{"compound": "CdGeTeO₆", "space_group": "P312, trigonal", "method": "SevenNet-l3i5+D3(BJ) (machine-learned potential)", "volume [Å³ per atom]": 12}
{"compound": "Lu3BiSb2O6", "space_group": "C2/m", "method": "r2SCAN meta-GGA", "formation energy [eV per atom]": -2.5}
{"compound": "HfTiN₂S", "space_group": "I4mm, tetragonal", "method": "r2SCAN meta-GGA", "volume [Å³ per atom]": 18}
{"compound": "NaCaLuH₆", "space_group": "P6̄, hexagonal", "system": "under 2.5 GPa pressure", "method": "PET-OMat-S (machine-learned potential)", "lowest optical phonon at the zone centre (negative if imaginary) [cm⁻¹]": 51.22}
{"compound": "TiNbCr4", "space_group": "F-43m", "method": "SCAN", "remark": "doubtful: it includes the strain energy of another functional's geometry", "formation energy [eV per atom]": -0.1}
{"compound": "SiO₂", "space_group": "I4̄2d, tetragonal", "method": "GAM", "mean electronic relative permittivity": 2.191, "long-wavelength refractive index (mean over directions)": 1.480, "birefringence (extraordinary less ordinary index)": 0.003, "expt.": "SiO2 (amorphous): electronic permittivity = 2.25; SiO2 (quartz, P3121): refractive index = 1.5418 (at 656.3 nm, 293 K), size of the birefringence = 0.0091 (single crystal, at 589 nm, positive uniaxial)"}
{"compound": "TiNbGaAl", "space_group": "Pmmm, orthorhombic", "system": "(100) plane strained biaxially by -2%", "method": "r2SCAN+SOC", "density of states within about 0.2 eV of the Fermi level [states/eV per atom]": 0.490, "mean Fermi velocity [10⁵ m/s]": 5.304, "energy relative to the unstrained cell [meV/atom]": 5.822, "mean in-plane stress, positive in tension [GPa]": -3.274}
{"compound": "cinnabar-type HgSe", "method": "PBEsol+D3(BJ)", "volume [Å³ per atom]": 24, "expt.": "HgSe (F-43m): volume = 27.98 Å³/atom (diffraction)"}
{"compound": "KNaTl2I4", "space_group": "P2/m", "system": "+1.5% uniaxial strain along [100]", "method": "revM11", "calculated smallest direct gap [eV]": 7.667}
{"compound": "Al₇P₄Sb₃", "space_group": "R3m, rhombohedral", "method": "DFT (PBEsol)", "bulk modulus [GPa]": 68}
{"compound": "In₂Ga₄PAs₅", "space_group": "P3m1, trigonal", "method": "DFT-LDA", "formation energy [eV per atom]": -0.3}
{"compound": "Ag₅Ge", "space_group": "C2/m, monoclinic", "method": "r2SCAN meta-GGA", "lowest optical phonon at the zone centre (negative if imaginary) [cm⁻¹]": 61.57}
{"compound": "Y3CuIn2Al3", "space_group": "P-62m", "method": "PET-OMAD-S (machine-learned potential)", "lowest optical phonon at the zone centre (negative if imaginary) [cm⁻¹]": 95.20}
{"compound": "VOCl", "space_group": "C2/m, monoclinic", "method": "rVV10", "remark": "without LO-TO splitting", "highest zone-center phonon [cm⁻¹]": 529}
{"compound": "Cs₂Ag₂ZrS₃Se", "space_group": "P1, triclinic", "method": "DFT (PBEsol)", "elastic Debye temperature [K]": 190.7}
{"compound": "stannite-type Cu₂ZnSnS₄", "method": "DFT (PBEsol)", "density [g/cm³]": 4.691, "mean distance to the nearest neighbour [Å]": 2.301, "lattice constant a [Å]": 5.375, "lattice constant c [Å]": 10.77, "mean distance from the Cu site to its 4 nearest neighbours [Å]": 2.272, "expt.": "density = 4.567 g/cm³ (kesterite, powder, X-ray density, X-ray diffraction), a = 5.427, c = 10.848 Å (kesterite, powder, X-ray diffraction)"}